DFT results

Crystal, Symmetry, Method, Remark, Result, experiment
orthorhombic FeMg14SrO16, No. 47, HSE06 hybrid DFT, -, sizes of the largest moments within atomic spheres (Fe) 3.32 μB, -
orthorhombic ZrK7P4, No. 31, HSE06 hybrid DFT, -, sizes of the largest moments within atomic spheres (P) 0.20 μB, -
tetragonal V4AmCe3O16, No. 115, HSE06 hybrid DFT, -, sizes of the largest moments within atomic spheres (Am) 5.50 μB; sizes of the largest moments within atomic spheres (Ce) 0.94 μB, -
rhombohedral Cr3NbP6O24, No. 146, HSE06 hybrid DFT, -, sizes of the largest moments within atomic spheres (Cr) 1.71 μB, -
cubic Mn4Cu3BiO12, No. 204, HSE06 hybrid DFT, -, sizes of the largest moments within atomic spheres (Mn) 2.93 μB; sizes of the largest moments within atomic spheres (Cu) 0.73 μB, -
trigonal AmNiLiF6, No. 163, HSE06 hybrid DFT, -, sizes of the largest moments within atomic spheres (Am) 5.42 μB; sizes of the largest moments within atomic spheres (Ni) 1.76 μB, -
monoclinic Ta2TiO6, No. 12, HSE06 hybrid DFT, -, sizes of the largest moments within atomic spheres (Ti) 1.12 μB, -
BiO2, R3m, HSE06 hybrid DFT, -, sizes of the largest moments within atomic spheres (O) 0.37 μB, -
tetragonal SnMg2AgSe4, No. 121, HSE06 hybrid DFT, -, sizes of the largest moments within atomic spheres (Sn) 0.15 μB; sizes of the largest moments within atomic spheres (Se) 0.12 μB, -
monoclinic Sr2CoSe2O6Cl2, No. 14, HSE06 hybrid DFT, -, sizes of the largest moments within atomic spheres (Co) 2.63 μB, -
tetragonal W2Gd2O7, No. 88, HSE06 hybrid DFT, -, sizes of the largest moments within atomic spheres (Gd) 6.87 μB; sizes of the largest moments within atomic spheres (W) 0.95 μB, -
Ni2(SeO3)(SeO4), Cm, HSE06 hybrid DFT, -, sizes of the largest moments within atomic spheres (Ni) 1.71 μB, -
triclinic AuHgNa2Br6, No. 1, HSE06 hybrid DFT, -, sizes of the largest moments within atomic spheres (Au) 0.39 μB; sizes of the largest moments within atomic spheres (Br) 0.11 μB, -
orthorhombic FeCoNiO4, No. 74, HSE06 hybrid DFT, -, sizes of the largest moments within atomic spheres (Fe) 3.77 μB; sizes of the largest moments within atomic spheres (Ni) 1.63 μB, -
PbVWO6, C2, HSE06 hybrid DFT, -, sizes of the largest moments within atomic spheres (V) 0.79 μB, -
monoclinic ordered K0.5Li0.5RuO4, No. 12, HSE06 hybrid DFT, -, sizes of the largest moments within atomic spheres (Ru) 0.38 μB; sizes of the largest moments within atomic spheres (O) 0.11 μB, -
TlAg3Br2Cl6, C2/m, HSE06 hybrid DFT, -, sizes of the largest moments within atomic spheres (Ag) 0.32 μB; sizes of the largest moments within atomic spheres (Br) 0.25 μB; sizes of the largest moments within atomic spheres (Cl) 0.10 μB, -
rhombohedral Ni2Sr3O6, No. 167, HSE06 hybrid DFT, -, sizes of the largest moments within atomic spheres (Ni) 1.71 μB, -
tetragonal Ti3K5F14, No. 128, HSE06 hybrid DFT, -, sizes of the largest moments within atomic spheres (Ti) 0.72 μB, -
cubic HfMnF6, No. 225, HSE06 hybrid DFT, -, sizes of the largest moments within atomic spheres (Mn) 4.29 μB, -
tetragonal PdMgLiF6, No. 102, HSE06 hybrid DFT, -, sizes of the largest moments within atomic spheres (Pd) 0.62 μB, -
TlCu5V3O13, P-1, HSE06 hybrid DFT, -, sizes of the largest moments within atomic spheres (Cu) 0.76 μB; sizes of the largest moments within atomic spheres (O) 0.16 μB, -
TlMo2O2Cl7, Pmmn, HSE06 hybrid DFT, -, sizes of the largest moments within atomic spheres (Mo) 0.38 μB, -
monoclinic IrHoF7, No. 4, HSE06 hybrid DFT, 4f moments left out, sizes of the largest moments within atomic spheres (Ir) 0.53 μB, -
CsCe2Br6, P-31m, HSE06 hybrid DFT, -, sizes of the largest moments within atomic spheres (Ce) 1.30 μB, -
orthorhombic RuPO4, No. 63, HSE06 hybrid DFT, -, sizes of the largest moments within atomic spheres (Ru) 0.64 μB, -
orthorhombic MnLa3SrLiO8, No. 38, HSE06 hybrid DFT, -, sizes of the largest moments within atomic spheres (Mn) 2.54 μB, "MnLa3SrLiO8 (alloy, I4/mmm): ordered moment = 2.3 μB (for Mn, 2 K, neutron powder diffraction)"
NaYb(CO3)2, Pmc21, HSE06 hybrid DFT, -, sizes of the largest moments within atomic spheres (Yb) 0.98 μB, -
orthorhombic TiLaSe3, No. 62, HSE06 hybrid DFT, -, sizes of the largest moments within atomic spheres (Ti) 0.82 μB, -
AgHfGeO5, C2/c, HSE06 hybrid DFT, -, sizes of the largest moments within atomic spheres (Ag) 0.48 μB; sizes of the largest moments within atomic spheres (O) 0.22 μB, -
BaAgNiF6, C2, HSE06 hybrid DFT, -, sizes of the largest moments within atomic spheres (Ni) 1.75 μB; sizes of the largest moments within atomic spheres (Ag) 0.63 μB; sizes of the largest moments within atomic spheres (F) 0.12 μB, -
BrF4·2HF, Pc, HSE06 hybrid DFT, -, sizes of the largest moments within atomic spheres (Br) 0.20 μB; sizes of the largest moments within atomic spheres (F) 0.13 μB, -